1. CdZnGeO4 in Cm: PBE0 calculated width of the largest electronic gap close to EF 2.905 eV, calculated highest occupied to lowest unoccupied eigenvalue gap 2.905 eV
2. ordered In0.8Ga0.2N in R3m, point defect F_i⁰, simulation box of 30 atoms: HSE12 calculated width of the largest electronic gap close to EF 1.208 eV, calculated highest occupied to lowest unoccupied eigenvalue gap 1.208 eV, net magnetic moment of the simulation cell (spin only) 1 μB, maximum spin magnetic moment on a single atom 0.737 μB; vs experiment: In0.8Ga0.2N (alloy, P63mc): band gap = 0.98 eV (film, 10 K, photoluminescence)
3. CaAg2Se2 in P-3m1: DSH calculated width of the largest electronic gap close to EF 1.669 eV, calculated highest occupied to lowest unoccupied eigenvalue gap 1.669 eV
4. Ca6Si2O in P21/c: HSE06 calculated width of the largest electronic gap close to EF 0.774 eV, calculated highest occupied to lowest unoccupied eigenvalue gap 0.774 eV
5. β-indium monoselenide, point defect Nb_Se, 1 out of 16: B1WC (remark: doubtful) calculated width of the largest electronic gap close to EF 0.553 eV, calculated highest occupied to lowest unoccupied eigenvalue gap 0.553 eV; vs experiment: undoped InSe (P63/mmc): band gap = 1.34 eV (12 K, photoluminescence)
6. clausthalite (lead selenide), point defect Ca_Pb, 1 out of 16: HISS+SOC calculated width of the largest electronic gap close to EF 0.252 eV, calculated highest occupied to lowest unoccupied eigenvalue gap 0.252 eV; vs experiment: undoped PbSe (Fm-3m): band gap = 0.27 eV (powder, diffuse reflectance)
7. BiSbSeTe2, point defect Br_Te (next to 3 Bi) in a sheet, dopant: Br, 25%: PBEsol calculated width of the largest electronic gap close to EF 0.297 eV, calculated highest occupied to lowest unoccupied eigenvalue gap 0.000 eV
8. NaMnBi in P4/nmm: HISS calculated width of the largest electronic gap close to EF 1.353 eV, calculated highest occupied to lowest unoccupied eigenvalue gap 1.353 eV, maximum spin magnetic moment on a single atom 4.532 μB; vs experiment: ordered moment = 4.5 μB (powder, for Mn, 16 K, neutron diffraction)